Simulation summary

crystal; symmetry; case; theory; remark; result; observed
AlBNSb; P-6m2; -; PBE+D3; -; ΔH_f 0.3 eV/atom; -
ordered Hf0.5Zr0.5S2; Pc; -; HSE06@PBE; -; calculated band gap E_g 2.1 eV; -
PtNi3Si4; Pm; -1.5% biaxial strain in the (100) plane; PBE; -; "a-axis lattice constant 5.349 angstrom; cell parameter along the b axis 3.381 angstrom; lattice constant c 5.668 angstrom; crystallographic density D_x 7.833 g/cm³; mean distance to the closest neighbouring atom 2.311 angstrom; min. Ni–1NN distance 2.256 angstrom"; -
MnAu; Pm-3m; at the lattice parameters of AuZn; PBEsol; -; magnetization M 2.0 μ_B/atom; -
Nb6NiZn; Pm-3; -; PBEsol; -; electronic DOS in a window of about ±0.2 eV centered on the Fermi energy 1.395 states/eV per atom; -
layered CoLiO2; R-3m; biaxially strained by +1% in the (0001) plane; vdW-DF2; -; volume 9 Å³/atom; unstrained CoLiO2 (R-3m): volume = 8.04 Å³/atom (298 K, diffraction)
ordered W0.75Mo0.25Se2; Imm2; biaxially strained by +1% in the (001) plane; GFN1-xTB (tight binding); doubtful; effective mass of electrons 0.81 m_e; -
SnMnAg2S4; I-42m; -; PBEsol; -; calculated band gap E_g 0.0 eV; SnMnAg2S4 (monoclinic): band gap = 2.0 eV